DFT results

Q: What does B1WC give for wurtzite cadmium selenide (+2% biaxial strain in the (10-10) plane, other dimensions held)?
A: The calculated Eg is 1.31 eV.
In the lab, unstrained CdSe (hexagonal, P63mc) shows a band gap of 1.74 eV.

Task: estimate the DFT-PBEsol result for the calcium aluminum fluoride Ca₂AlF₈ (C2/m, no. 12).
Answer: calculated Eg 0.00 eV

Q: What does N12-SX give for AgTlS (P3m1) (on the lattice of KTlS)?
A: The calculated Eg is 0.89 eV.

Task: estimate the DD-RSH-CAM result for rock-salt CaTe (Fm-3m).
Answer: calculated Eg 2.64 eV
When it is measured, the optical gap is 4.1 eV.

Q: What does rSCAN give for the yttrium scandium indium nitride YScIn₂N₄ (I4/mmm, no. 139)?
A: The calculated Eg is 0.46 eV.

Q: What does HISS give for the indium gallium aluminum phosphide In₂Ga₄AlP₇ (Imm2, no. 44) (+2% uniaxial strain along [100], other dimensions held)?
A: The calculated Eg is 2.18 eV.

Task: estimate the SOGGA11 result for CsAgSnCl6 (P312).
Answer: calculated Eg 1.95 eV

Q: What does LAK give for NbPd2 (Immm) (-3% biaxial strain in the (100) plane)?
A: The calculated Eg is 0.00 eV.

Task: estimate the DD-RSH-CAM result for ZnGaPS (R3m, no. 160).
Answer: calculated Eg 3.09 eV

Q: What does DFT-HSE06 give for Hf₄AlC₂As (P6̄m2, no. 187) (on the lattice of Hf4SnC2As)?
A: The calculated Eg is 0.00 eV.

Task: estimate the GAM result for intermetallic Pt₃Au₆ZnHg₂ (Cmm2, no. 35).
Answer: calculated Eg 0.00 eV

Q: What does DFT (LDA) give for Te2O2I7Br (P1) (on the lattice of W2O2I7Br)?
A: The calculated Eg is 0.21 eV.

Task: estimate the HSEsol result for 2H-vanadium ditelluride.
Answer: calculated Eg 0.00 eV

Q: What does DD-PBE0 give for cubic barium fluoride (+1.6% biaxial strain in the (110) plane, other dimensions held)?
A: The calculated Eg is 11.30 eV.
In the lab, unstrained BaF2 (Fm-3m) shows a band gap of 10.6 eV.

Task: estimate the DFT-HSE06 result for InGaP2 (P3m1) (-2.25% uniaxial strain along [1-100]).
Answer: calculated Eg 1.45 eV
As measured, unstrained Ga0.5In0.5P (alloy, F-43m) has a band gap of 1.9 eV (298 K, direct, random alloy (disordered Ga/In)).

Task: estimate the DFT-PBEsol result for chalcopyrite ZnSiAs2 (I-42d) (at 6 GPa).
Answer: calculated Eg 0.88 eV
When ZnSiAs2 (chalcopyrite, I-42d) at ambient pressure is measured, the band gap is 1.7 eV (298 K).

Task: estimate the r2SCANh result for the cesium rubidium cadmium arsenide CsRbCd₂As₂ (P3̄m1, no. 164) (on the lattice of CsKCd2As2).
Answer: calculated Eg 0.70 eV

Task: estimate the HSEsol result for 3R-tantalum disulfide.
Answer: calculated Eg 0.00 eV

Task: estimate the HSE03 result for HfTaNbMo3 (Cmm2) (on the lattice of TiTaNbMo3).
Answer: calculated Eg 0.00 eV

Q: What does GW (G0W0@HSE06) give for HfZrPtSe6 (Cm)?
A: The calculated Eg is 1.43 eV.

Task: estimate the DFT-HSE06 result for Cu3VS3Te (R3m).
Answer: calculated Eg 1.69 eV

Q: What does DFT-HSE06 give for Tl₂SiSe₃ (P1̄, no. 2) (-2.4% biaxial strain in the (001) plane)?
A: The calculated Eg is 2.19 eV.
In the lab, unstrained Tl2SiSe3 (phase not stated) shows a band gap of 2.1 eV.

Q: What does DFT-HSE06 give for PbMoF6 (R-3) (remark: doubtful)?
A: The calculated Eg is 2.20 eV.

Q: What does DFT-HSE06 give for Ba3Pb3Sr2Ta4O18 (P-6)?
A: The calculated Eg is 3.59 eV.

Task: estimate the LDA (VWN) result for NiB (nickel monoboride) (Cmcm, no. 63) (+4.5% shear strain between [010] and [100]).
Answer: calculated Eg 0.00 eV
In the lab, unstrained NiB (Cmcm) shows a band gap of 0 eV (metallic, no gap).

Q: What does DFT-HSE06 give for SnHf₂S₂Se₄ (C2, no. 5)?
A: The calculated Eg is 0.79 eV.

Q: What does HSEsol give for intermetallic Y₆AgAu₃In₂ (I4mm, no. 107)?
A: The calculated Eg is 0.00 eV.

Q: What does mTASK give for Ca₂CdC₃N₆ (C2/m, no. 12)?
A: The calculated Eg is 4.48 eV.

Task: estimate the HISS result for AgTl2GaF6 (P-3m1).
Answer: calculated Eg 5.69 eV

Q: What does HISS give for the niobium tungsten boride Nb₂WB₆ (R3̄m, no. 166) (on the lattice of Mo2WB6)?
A: The calculated Eg is 0.00 eV.

Q: What does DFT-HSE06 give for rhombohedral barium titanate?
A: The calculated Eg is 3.75 eV.
When BaTiO3 (P4mm) is measured, the band gap is 3.3 eV (n-type).

Q: What does DFT-HSE06 give for the hafnium nickel phosphide HfNi₂P₂ (I4/mmm, no. 139)?
A: The calculated Eg is 0.00 eV.